HfTi2CN2 (P-3m1) by DFT (PBE) → ρλ along the c-axis 16.11 10⁻¹⁶ Ω m²
ordered Ba0.5Sr0.5ZrO3 (P4/mmm), P4/mmm configuration, 67% heteroatomic pairs by CHGNet 0.3.0+D3(BJ) (machine-learned potential) (remark: doubtful: the cells may differ in a second way, such as a distortion that only some of them made, so their differences needn't come from the stated change) → cell volume per atom 14.8 A^3/atom
diamond cubic Si (Fd-3m) by CHGNet 0.3.0 (machine-learned potential) → estimated Vickers hardness (empirical correlation) 6.350 GPa, longitudinal sound speed in the polycrystalline material 7.426 km s⁻¹, polycrystalline transverse sound velocity 4.285 km s⁻¹, Debye temperature from elastic constants 518.7 K [observed: Vickers hardness 12 GPa, longitudinal speed of sound 8.99 km/s (single crystal), transverse speed of sound 5.35 km/s (298 K, isotropic average from elastic moduli), Debye temperature 647 K (calorimetric, low-temperature limit, T to 0 K)]
GaZnYO4 (R3m), (10-10) plane strained biaxially by -0.8% by DFT (PBEsol) → E_strained − E_unstrained 1.385 meV atom⁻¹, direction-averaged in-plane stress σip (positive for tension) -1.842 GPa
ordered CdS0.4Se0.4Te0.2 (I-4m2), (100) plane strained biaxially by -0.75% by PET-MAD-S 1.6 (machine-learned potential) → cell volume per atom 28.3 A^3/atom
FeSr2I6 (Fm-3m) by PET-OMat-S (machine-learned potential) (remark: without LO-TO splitting) → top zone-centre optical mode 228 cm⁻¹
Ni6FeMn (P4/mmm), (001) plane strained biaxially by +2.4% by DFT (PBE) → density of states within about 0.2 eV of the Fermi energy 0.726 states/eV per atom, electron spin polarization in an energy window around EF -45.46 %, maximum atom-resolved spin moment 3.394 Bohr magnetons, E_strained − E_unstrained 8.655 meV atom⁻¹, direction-averaged in-plane stress σip (positive for tension) 4.756 GPa
SnPbSSe (Amm2), P = 4 GPa by PBE0@PBE → calculated band-gap energy 1.40 eV
ZrFe2SrO6 (P4/mmm) by DFT (LDA) → density of states within about 0.2 eV of the Fermi energy 0.560 states/eV per atom, electron spin polarization in an energy window around EF -57.46 %, maximum atom-resolved spin moment 1.412 Bohr magnetons
Ti3Ta3Al2C4 (P3m1) by DFT (PBE) → calculated band-gap energy 0.00 eV
ordered Cd0.5Hg0.5S (P-4m2) by DFT (r2SCAN) → calculated band-gap energy 0.61 eV
In2Ag (R3m) by vdW-DF-cx → calculated band-gap energy 0.00 eV [observed: In2Ag (C16, I4/mcm): band gap 0 eV (a metal, no gap)]